With r2SCAN, we obtain for LaLuRu6Si4 (P6/mmm, No. 191) (biaxial ε_∥ = -1%, (0001) plane) (remark: doubtful) an E(ε) − E(0) of 2.903 meV/atom.

With PET-MAD-S 1.6 (machine-learned potential), we obtain for S2WZr (Pmm2, No. 25) a heat of formation of -0.9 eV per atom.

With PW91, we obtain for Ge6STe5 (P1, No. 1) a calculated band gap E_g of 0.5 eV.

With revTPSS, we obtain for Al6N5Sb (Cm, No. 8) a calculated band gap E_g of 0.0 eV.

With PBE, we obtain for CrHfN2 (P-6m2, No. 187) (remark: doubtful) a density of states within about 0.2 eV of the Fermi energy of 0.423 states/eV per atom.

With PBE, we obtain for ordered W0.5Mo0.5O3 (P2_1/m, No. 11) ([001] axis strained uniaxially by +3%) a calculated E_g (direct) of 0.163 eV.

With HSE06@PBE, we obtain for ordered GaP0.5As0.5 (Cm, No. 8) a calculated band gap E_g of 1.7 eV. In experiments on GaP0.5As0.5 (alloy, F-43m), the band gap is 2.0 eV (300 K).

With SevenNet-0 (machine-learned potential), we obtain for NbRu2Ti (Fm-3m, No. 225) (remark: without LO-TO splitting) a highest-frequency Γ mode without LO–TO splitting of 166 1/cm.

With AM05, we obtain for CaCl2 (Fm-3m) (+3% biaxial strain in the (001) plane, other dimensions held) (remark: without LO-TO splitting) a highest-frequency Γ mode without LO–TO splitting of 186 1/cm.

Calculations on Co6FeMn (P4/mmm, No. 123) with LDA yield a density of states within about 0.2 eV of the Fermi energy of 1.551 states/eV per atom, a spin polarization near the Fermi level of 27.01 % and a maximum site-projected spin moment of 1.968 μ_B.

With MACE-MPA-0 (machine-learned potential), we obtain for AlGaNSb (Pmm2, No. 25) (remark: doubtful: it relaxed to a cell whose proportions differ from the given one's by over 8%) a volume per atom of 18 Å³ per atom.

With PBE0@PBE, we obtain for Mg2ZnO3 (I4/mmm) (+1.6% biaxial strain in the (001) plane) a calculated E_g (direct) of 5.620 eV.